{"compound": "Cu2ZnGeTe4", "space_group": "I-42m", "system": "Pd substituting for Cu, 25% Pd", "method": "r²SCAN", "cell parameter a [Å]": 6.008, "c [Å]": 12.17, "average distance from the dopant site to its 4 nearest neighbors [Å]": 2.608, "per-atom volume change ΔV/V0 [%]": 0.979}
{"compound": "K2H6CoP2O8", "space_group": "C2/m, No. 12", "method": "HSE06", "cell parameter a [Å]": 12.67, "b-axis lattice constant [Å]": 5.331, "c [Å]": 7.429}
{"compound": "Zn2AlNO2", "space_group": "Cmc2_1, No. 36", "system": "Cu incorporated on the Zn sublattice, 1 of 12 replaced", "method": "r²SCAN", "cell parameter a [Å]": 9.445, "b-axis lattice constant [Å]": 5.533, "c [Å]": 5.173, "average distance from the dopant site to its 4 nearest neighbors [Å]": 2.019, "per-atom volume change ΔV/V0 [%]": -0.062}
{"compound": "TaNb4VC3", "space_group": "P3m1, No. 156", "system": "Ge incorporated on the C sublattice (next to 3 Nb and 3 V), 1 of 12 replaced", "method": "r²SCAN", "cell parameter a [Å]": 3.136, "c [Å]": 14.76, "per-atom volume change ΔV/V0 [%]": 3.129}
{"compound": "Sr9CaSi6", "space_group": "C2/m, No. 12", "method": "PBEsol", "cell parameter a [Å]": 11.17, "b-axis lattice constant [Å]": 15.68, "c [Å]": 7.897}
{"compound": "Pt5Al", "space_group": "C2/m, No. 12", "method": "r²SCAN", "cell parameter a [Å]": 11.87, "b-axis lattice constant [Å]": 2.821, "c [Å]": 5.549}
{"compound": "Sr4RhPt", "space_group": "C2/c", "method": "r²SCAN", "cell parameter a [Å]": 9.731, "b-axis lattice constant [Å]": 14.18, "c [Å]": 6.891, "calculated density [g/cm3]": 5.529, "average nearest-neighbour interatomic distance [Å]": 3.095, "cell angle beta (conventional cell) [°]": 125.0}
{"compound": "Ga6P5Sb", "space_group": "P3m1", "method": "r²SCAN", "cell parameter a [Å]": 3.920, "c [Å]": 19.45}
{"compound": "barium azide", "space_group": "P2_1/m, No. 11", "method": "r²SCAN", "cell parameter a [Å]": 5.450, "b-axis lattice constant [Å]": 4.390, "c [Å]": 9.631, "measured": "a = 5.448, b = 4.399, c = 9.613 Å (single crystal, single-crystal X-ray diffraction, on the paper's own axes)"}
{"compound": "In5GaP3As3", "space_group": "Pmm2, No. 25", "method": "r²SCAN", "cell parameter a [Å]": 4.188, "b-axis lattice constant [Å]": 4.195, "c [Å]": 17.83}
{"compound": "Ca2Zn3Ga4Si", "space_group": "C222, No. 21", "system": "Li incorporated on the Ga sublattice (site 2 of 3), 1 of 12 replaced", "method": "r²SCAN", "cell parameter a [Å]": 5.886, "b-axis lattice constant [Å]": 5.872, "c [Å]": 10.84, "average distance from the dopant site to its 4 nearest neighbors [Å]": 2.584, "per-atom volume change ΔV/V0 [%]": 0.663}
{"compound": "Mg2ZnSb2", "space_group": "P3m1", "system": "Ga substituting for Zn, 1 in 9", "method": "r²SCAN", "cell parameter a [Å]": 4.444, "c [Å]": 7.268, "average distance from the dopant site to its 7 nearest neighbors [Å]": 2.962, "per-atom volume change ΔV/V0 [%]": 0.588}
{"compound": "Au4InSnSb2", "space_group": "I4/mmm", "method": "r²SCAN", "cell parameter a [Å]": 5.676, "c [Å]": 11.47}
{"compound": "Ta5Nb3C2N2", "space_group": "P3m1, No. 156", "method": "r²SCAN", "cell parameter a [Å]": 3.113, "c [Å]": 19.57}
{"compound": "UCo2Si2", "space_group": "Fmmm", "method": "PBEsol", "cell parameter a [Å]": 5.417, "b-axis lattice constant [Å]": 5.422, "c [Å]": 9.484}
{"compound": "21R-silicon carbide", "method": "r²SCAN", "cell parameter a [Å]": 3.079, "c [Å]": 52.87, "measured": "a = 3.08, c = 52.89 Å (21R)"}